Calculated properties

At the r²SCAN level, Ga5AlSb6 in #156 (biaxially strained by -1.5% in the (11-20) plane) shows an energy relative to the unstrained cell of 5.334 meV/atom and a mean in-plane stress, positive in tension of -1.883 GPa.

According to r²SCAN, Ba2YNbO6 in Fm-3m (remark: without LO-TO splitting) has a top optical phonon of 808 cm⁻¹. Measurements on Ba2YNbO6 (Fm-3m) find a highest zone-centre phonon of 806 cm⁻¹ (powder, Raman).

At the HSE06@PBE level, Y3TlZnP4 in #215 (biaxially strained by +0.8% in the (001) plane) shows a computed band gap of 1.48 eV.

According to GGA-PBEsol, β-quartz GeO2 in P6222 (at 4 GPa) has a volume of 15.7 Å³ per atom. Experimentally, GeO2 (P42/mnm) at ambient pressure has a volume of 9.22 Å³/atom (diffraction).

According to GGA-PBEsol, ordered ZnSe0.5Te0.5 in #160 (biaxially strained by -1% in the (0001) plane) has a volume of 24.7 Å³ per atom.

According to GFN1-xTB (tight binding), ordered W0.5Mo0.5S2 in #160 (remark: doubtful: it relaxed to a cell whose proportions differ from the given one's by over 8%) has a hole mass (harmonic mean over directions) of 0.664 m_e.

At the GW (G0W0@PBE) level, scandium orthoaluminate in #140 shows a computed band gap of 4.84 eV.

According to MACE-MPA-0 (machine-learned potential), BaK2S2 in #164 has a shear modulus (Hill average) of 12.26 GPa, a Young's modulus (Hill average) of 31.47 GPa, an elastic constant C11 of 40.70 GPa, an elastic constant C12 of 15.98 GPa, an elastic constant C13 of 17.45 GPa and an elastic constant C33 of 35.19 GPa.

According to GGA-PBE, C15 TaV2 in Fd-3m has a volume of 15.2 Å³ per atom. In experiments on TaV2 (Fd-3m), the volume is 15.29 Å³/atom (diffraction).

According to GGA-PBEsol, LiC in Immm (+2% biaxial strain in the (010) plane) has a volume of 11.8 Å³ per atom. When unstrained LiC (Immm) is measured, the volume is 11.99 Å³/atom (diffraction).

At the MACE-MPA-0 (machine-learned potential) level, zirconium oxide in #29 ([100] axis strained uniaxially by -2.4%) shows an energy relative to the unstrained cell of 6.060 meV/atom and a uniaxial stress, positive in tension of -6.966 GPa.

At the rSCAN level, potassium hexabromoselenate(IV) in #225 shows a mean electron mass of 0.36 electron masses.

According to GGA-PBEsol, ordered Sn0.5Si0.5O2 in #65 (biaxially strained by -4.5% in the (100) plane) has a lowest optical phonon at the zone centre (negative if imaginary) of 95.28 cm⁻¹.

According to GGA-PBE, HFeSe2 in #58 (biaxially strained by -2% in the (001) plane) has a net moment of 0.22 μB per atom.

At the GGA-PBEsol level, K2Hf2O5 in #52 (under biaxial strain of -2.25% in the (001) plane, other dimensions fixed) (remark: doubtful) shows an energy relative to the unstrained cell of 14.35 meV/atom.

At the GGA-PBEsol level, In3AsSb2 in #156 (biaxially strained by +0.5% in the (0001) plane) shows a lattice constant a of 4.535 Å, a lattice constant c of 11.02 Å, a density of 5.608 g/cm³, a mean distance to the nearest neighbour of 2.734 Å, a shortest distance from In to its first shell of neighbours of 2.641 Å and a longest distance from In to its first shell of neighbours of 2.830 Å.

At the non-SCC DFTB+LJ (tight binding) level, hexagonal boron nitride (biaxially strained by -2.25% in the (0001) plane) shows a computed smallest direct gap of 3.455 eV. When BN (hexagonal (h-BN), P63/mmc) is measured, the smallest direct gap is 6.4 eV (film, 300 K, photocurrent spectroscopy).

According to SCAN, CuGaOTe in #156 has a density of states within about 0.2 eV of the Fermi level of 0.457 states/eV per atom and a mean Fermi velocity of 4.646 10⁵ m/s.

At the GGA-PBE level, SmNi2Si in #62 shows a volume of 15.8 Å³ per atom.

At the GFN1-xTB (tight binding) level, PbSi9 in #82 (remark: without LO-TO splitting) shows a top optical phonon of 438 cm⁻¹.

At the PET-OMAD-S (machine-learned potential) level, Zn2PbGeO6 in #146 shows a bulk modulus of 170 GPa.

According to GGA-PBEsol, LuNbS4 in #119 (external pressure of 3 GPa) has a lattice constant a of 4.959 Å, a lattice constant c of 10.46 Å, a density of 5.116 g/cm³, a mean distance to the nearest neighbour of 2.435 Å and a mean distance from the Lu site to its 6 nearest neighbours of 2.534 Å.

At the LDA level, a sheet of CdSn3O4 (-2% uniaxial strain in its plane, at right angles to a shortest lattice vector) (remark: doubtful) shows an ionization potential of 4.47 eV.

At the GGA-PBE level, ordered W0.5Mo0.5O3 in #4 ([010] axis strained uniaxially by +1.5%) (remark: doubtful) shows a computed band gap of 1.36 eV.